First-principles data

- tetragonal Ga₄AlSbAs₄ in I4̄m2: GFN1-xTB (tight binding) lowest zone-center optical phonon frequency (negative if imaginary) 30.93 cm^-1
- tetragonal HfRhSiP in P4/nmm: PET-OMAD-S (machine-learned potential) C11 137.4 GPa, C12 291.2 GPa, C13 98.77 GPa, C33 229.6 GPa, C44 101.6 GPa
- trigonal Cu₂AuCl₃ in P3̄m1: PET-OMAD-S (machine-learned potential) E_f -0.11 eV/atom
- YBiCr2O6 in R3: HSE03 magnetization M 0.60 Bohr magnetons per atom
- GaN in P63/mmc: DFT-PBEsol E_f -0.05 eV/atom [lab value: GaN (P63mc): formation enthalpy = -100 kJ/mol]
- gallium monosulfide, ultrathin sheet: PBE+D3(BJ) electron affinity (EA) 3.70 eV
- Ga2PAs in Pmn21: DFT-PBEsol E_f -0.34 eV/atom
- hexagonal CrTi₆C₄Si in P6̄m2: PET-OMat-S (machine-learned potential) mean atomic volume 12.1 Å^3/atom
- rhombohedral GeBiSbTe₄ in R3̄m: rVV10 mean atomic volume 33.2 Å^3/atom
- MnP-type FeAs in Pnma: DFT-PBE ρ 8.018 g/cm^3, average nearest-neighbor distance ⟨d_NN⟩ 2.337 angstrom, length of lattice vector a 5.469 angstrom, unit cell dimension b 3.277 angstrom, lattice parameter c 6.045 angstrom, mean distance between the arsenic site and the 8 closest atoms 2.533 angstrom [lab value: density = 7.83 g/cm³, a = 6.03 Å (oP8, on the paper's own axes)]
- ZrSeTe in P-6m2, on the lattice of MoSeTe: DFT (LDA) DOS near E_F (about ±0.2 eV) 0.784 states/eV per atom
- rock salt titanium(III) nitride: RPBE (remark: without LO-TO splitting) top zone-centre optical mode 487 cm^-1
- tetragonal Sn₂CSi₅ in P4̄2m: DFT-PBEsol lowest zone-center optical phonon frequency (negative if imaginary) 44.59 cm^-1
- Bi2SeTe2, sheet, -1% uniaxial strain in its plane, at right angles to a shortest lattice vector: DFT-PBEsol (remark: doubtful: the k-points may have missed a band edge, or a crossing of bands) VBM depth below vacuum 5.91 eV
- tetragonal Mn₄CoP in P4/mcc: MACE-MPA-0 (machine-learned potential) E_f -0.07 eV/atom
- monoclinic SnPtS₂Te₂ in P2/m, -0.75% biaxial strain parallel to (001): DFT-PBEsol (001) out-of-plane strain 0.544 %